Simulation summary

SiO2(101) (α-cristobalite, single SiOH: 4.9 nm⁻²), C atom (in C16H41N4Nb; bonded to N and 3 C) of reacted Nb(NtBu)(NEt2)3 (turned into C16H41N4Nb (with H2 from the slab, on O)), coverage 0.61 per nm²; HSE06 ΔSCF on r²SCAN+rVV10 geometries (remark: not checked against measurements; other products may be lower); core-level C 1s binding-energy shift (relative to C bonded to N and 3 C in gaseous Nb(NtBu)(NEt2)3): 0.80 eV
amorphous Si3N4 with 4.3×10¹⁴ cm⁻² NH2 and 4.3×10¹⁴ cm⁻² NH, reaction [C2H4S2]H* + HfCl4 → [C2H4S2]HfCl3* + HCl at a full inhibitor layer of 1,2-ethanedithiol (bound by ethanedithiol + NH2* → C2H5S2* + NH3; 3.4 per nm²), less one molecule per cell,, 1.16 nm² cell; HSE06-D3(BJ)//r²SCAN+rVV10 (remark: not checked against measurements; its edge-sharing tetrahedra may be unusually reactive; one patch of a glass that a learned potential made; the reference layer relaxed to a lower form; the slab has a lower form); adsorbed-product state energy with respect to the isolated reactants: -0.29 eV; ΔE, separated reactants → separated products: 0.29 eV
dissociation of adsorbed MoOCl into adsorbed MoCl and O on Mo(111); r²SCAN+rVV10//rev-vdW-DF2 (remark: this method puts whole depositions too far uphill); ΔrE for separately adsorbed species: 0.14 eV
wurtzite GaN co-doped with Mg (16.7% of cation sites) and Ti (16.7% of cation sites), (0001) film at 0% biaxial strain, one quasi-random Ga32Mg8Ti8N48 cell, single domain; r²SCAN+rVV10; electronic (clamped-ion) part of the piezoelectric coefficient e33: -0.89 C/m2; internal-relaxation part of the piezoelectric stress coefficient e33: 2.04 C/m2; frozen-ion elastic constant C33: 398 GPa
alpha-SnO, Si interstitial, in the growth that favours it most, with chemical potentials relative to the elements of -3.29 eV for Si; r²SCAN+rVV10 with HSE06 band edges (remark: an unsure finite-size correction; a lower state may be missing; the defect may not keep this charge in a larger cell; not checked against measurements); formation energy in the +3 charge state with the Fermi level at the valence band maximum: 4.91 eV
Pca2_1 HfO2 (101) slab in vacuum (8 cation layers), polar axis c, with 5 H2O taken up on each face per 36 Å² cell; one-shot HSE06 on r²SCAN+rVV10 orbitals and geometries (remark: not checked against measurements); total energy of the corresponding bulk phase relative to the bulk m-phase (P21/c): 71.9 meV per cation
dissociation of adsorbed SiH(CH3)3 into adsorbed Si(CH3)3 and H on Ru(0001); rev-vdW-DF2 (remark: this method missed its lab check; it probably has a faster way to split; the saddle is mainly another motion than the bond's breaking); Ea from the adsorbed reactant: 0.14 eV; apparent activation barrier, referenced to the gas-phase reactant: -0.29 eV
Li(O2CH) → Li + O2CH (gas phase); ωB97M-V//ωB97X-D3(BJ) (remark: not checked against measurements); BDE at 0 K: 5.39 eV
underdense amorphous InGaZnO4 of density 5.53 g/cm³, In atom (bonded to 6 O; 2.84 Å from the defect) at interstitial H (charge -1; as a hydroxyl; nearest metals Zn at 2.4 Å, Zn at 2.6 Å, In at 2.8 Å, Zn at 3.2 Å and In at 3.3 Å); DFT (r2SCAN) (remark: such values missed their lab check, which had only other elements; a learned potential made the glass; metals trap two of the electrons, and in HSE06 such forms are almost never as stable as charge +1; the sign means little, as η is near 1); ¹¹⁵In NMR quadrupolar coupling parameter C_Q: 162 MHz; electric field gradient asymmetry parameter: 0.93
isolated neutral Li–Al atom pair, lowest electronic state found, relative to the separate atoms; scalar-relativistic ωB97M-V (remark: not checked against measurements); pair interaction energy at an interatomic distance of 0.05 Å: 8103.2 eV; pair interaction energy at an interatomic distance of 0.07 Å: 5203.3 eV; pair interaction energy at an interatomic distance of 0.1 Å: 3126.5 eV; pair interaction energy at an interatomic distance of 0.125 Å: 2206.4 eV; pair interaction energy at an interatomic distance of 0.15 Å: 1626.5 eV; pair interaction energy at an interatomic distance of 0.2 Å: 972.3 eV
an isolated pair of neutral As and Sr atoms, lowest electronic state found, relative to the separate atoms; scalar-relativistic PBE0 (remark: not checked against measurements); pair interaction energy at an interatomic distance of 1.3 Å: 48.04 eV; pair interaction energy at an interatomic distance of 1.4 Å: 32.30 eV; pair interaction energy at an interatomic distance of 1.5 Å: 21.81 eV; pair interaction energy at an interatomic distance of 1.6 Å: 14.79 eV; pair interaction energy at an interatomic distance of 1.8 Å: 6.462 eV; pair interaction energy at an interatomic distance of 2 Å: 2.247 eV
CaCu5-type YCu5; DFT-PBEsol; a-axis lattice constant: 4.9581 Å; length of lattice vector c: 4.023 Å; vs expt.: a = 5.005, c = 4.097 Å (diffraction)